Computed values

compound & symmetry & system & measured & theory & result \\
\hline
Hg2SeTe & P3m1 & - & - & r²SCAN & lattice constant a 4.511 angstrom; length of lattice vector c 14.77 angstrom; crystal density 7.757 g/cm^3; mean nearest-neighbor separation 2.737 angstrom; shortest center-to-vertex distance in the Se coordination polyhedron 2.675 angstrom; maximum first-shell bond length around selenium 2.726 angstrom \\
In5RuLa & P4/mmm, no. 123 & - & - & r²SCAN & lattice constant a 4.700 angstrom; length of lattice vector c 7.679 angstrom; crystal density 7.969 g/cm^3; mean nearest-neighbor separation 2.926 angstrom \\
BiEr2Te & R-3m, no. 166 & - & - & PBEsol & lattice constant a 4.413 angstrom; length of lattice vector c 21.68 angstrom; crystal density 9.146 g/cm^3; mean nearest-neighbor separation 3.115 angstrom; shortest center-to-vertex distance in the Er coordination polyhedron 3.106 angstrom; maximum first-shell bond length around erbium 3.140 angstrom \\
In2Al3As5 & I-4m2 & at 2 GPa & - & HSE06 & lattice constant a 4.095 angstrom; length of lattice vector c 29.00 angstrom; crystal density 4.680 g/cm^3; mean nearest-neighbor separation 2.481 angstrom; shortest center-to-vertex distance in the As coordination polyhedron 2.450 angstrom; maximum first-shell bond length around arsenic 2.595 angstrom \\
TiAs & P63/mmc, no. 194 & 7.5 GPa & TiAs (hexagonal TiP-type, P63/mmc) at ambient pressure: a = 3.643, c = 12.056 Å (300 K, powder XRD) & r²SCAN & lattice constant a 3.571 angstrom; length of lattice vector c 11.86 angstrom; crystal density 6.224 g/cm^3; mean nearest-neighbor separation 2.515 angstrom; shortest center-to-vertex distance in the Ti coordination polyhedron 2.489 angstrom; maximum first-shell bond length around titanium 2.593 angstrom \\
PbMgCs2Te4 & I-42m, no. 121 & - & - & HSE06 & lattice constant a 9.310 angstrom; length of lattice vector c 7.578 angstrom; crystal density 5.096 g/cm^3; mean nearest-neighbor separation 3.087 angstrom \\
MgS & F-43m & - & a = 5.62 Å (zincblende); MgS (Fm-3m): density 2.68 g/cm³ (pycnometry) & r²SCAN & lattice constant a 5.662 angstrom; crystal density 2.062 g/cm^3; mean nearest-neighbor separation 2.452 angstrom; S–neighbour distance averaged over the 4 closest atoms 2.452 angstrom \\
B11 CuTi & - & -3% (110) biaxial strain & unstrained CuTi (θ-CuTi, P4/nmm): a = 3.118, c = 5.921 Å; unstrained CuTi (amorphous): density 6.25 g/cm³ & r²SCAN & lattice constant a 3.086 angstrom; length of lattice vector c 5.686 angstrom; crystal density 6.840 g/cm^3; mean nearest-neighbor separation 2.505 angstrom; shortest center-to-vertex distance in the Cu coordination polyhedron 2.470 angstrom; maximum first-shell bond length around copper 2.642 angstrom \\